1. BiTeI in No. 156: LAK energy of formation -0.35 eV per atom [lab value: formation enthalpy = -82.58 kJ/mol (298 K, EMF data of Aliev and Babanly 2008)]
2. Bi₂Hg₃S₂Cl₈ in No. 12: GGA-PBEsol volume 26.4 Å³ per atom [lab value: volume = 26.40 Å³/atom (293 K, diffraction)]
3. cadmoindite (CdIn₂S₄): B3LYP calculated band gap 2.14 eV [lab value: band gap = 2.28 eV (spinel, 300 K, indirect, allowed, optical)]
4. Pd₂TiIn in No. 225: r²SCAN volume 16.4 Å³ per atom
5. Mn3O4 in I41/amd: PBE+U elastic constant C33 137 GPa, elastic constant C44 50.0 GPa, elastic constant C66 25.1 GPa
6. MoB-type WB: r²SCAN bulk modulus 364 GPa [lab value: bulk modulus = 381 GPa (powder, radial X-ray diffraction in a diamond anvil cell to 36 GPa)]
7. CrOCl in No. 59: HSE06+D3 calculated band gap 3.34 eV [lab value: band gap = 3.2 eV]
8. 1T-PtS2 in P-3m1: MS2 calculated least direct gap 1.70 eV
9. Na₂In₂GeSe₆ in No. 9: GGA-PBE energy of formation -0.70 eV per atom
10. mullite-type BiMn₂O₅: BEEF-vdW elastic constant C33 245 GPa, elastic constant C44 70.9 GPa, elastic constant C66 62.6 GPa
11. eskolaite (Cr₂O₃): AM05 lattice constant a 4.833 Å, lattice constant c 13.767 Å [lab value: a = 4.954 Å (hexagonal)]
12. xenotime HoPO₄: r2SCAN+D3 lattice constant a 6.839 Å, lattice constant c 5.984 Å [lab value: a = 6.877, c = 6.018 Å (xenotime, single crystal, single-crystal X-ray diffraction)]
13. rock-salt CaSe in No. 225: rVV10 TO phonon at Γ 175 cm⁻¹ [lab value: zone-centre TO phonon = 168 cm⁻¹]
14. Ce₃Ga₃Ge₂O₁₀S₃ in No. 190: HSE06+D3 spin moment of Ce 0.94 μB
15. Hf₃Si₂ in No. 127: MS2 lattice constant a 6.965 Å, lattice constant c 3.625 Å [lab value: a = 6.982 Å (powder, Debye-Scherrer X-ray diffraction)]
16. inverse spinel CoGa₂O₄ in No. 74: r2SCAN+D3 energy of formation -1.85 eV per atom
17. CsGeI3 in R3m: AM05 energy of formation -0.81 eV per atom
18. Ta₄AlC₃ MAX phase: r2SCAN-L energy of formation -0.59 eV per atom
19. TmAu₃ in No. 59: vdW-DF3-opt2 lattice constant a 4.963 Å, lattice constant b 6.046 Å, lattice constant c 5.088 Å [lab value: a = 5.068, b = 6.03, c = 4.93 Å (diffraction, on the paper's own axes)]
20. alpha-Dy₂S₃: HSE06+D3 (remark: 4f levels left out) calculated least direct gap 1.37 eV [lab value: band gap = 1.77 eV (orthorhombic)]
21. tetragonal U₃Si: revPBE+D3 lattice constant a 5.867 Å, lattice constant c 8.388 Å [lab value: a = 6.03, c = 8.696 Å (δ, phase stable below 765 C)]
22. Ag₂GeS₃ in No. 36: r2SCAN-L energy of formation -0.28 eV per atom [lab value: formation enthalpy = -198 kJ/mol, or -0.342 eV/atom (298 K, EMF)]
23. Y₅Sn₃ in No. 193: BEEF-vdW energy of formation -0.74 eV per atom [lab value: formation enthalpy = -582.4 kJ/mol (calorimetry)]
24. FeAl in Pm-3m: vdW-DF2 lattice constant a 2.912 Å [lab value: a = 2.903 Å (CsCl type)]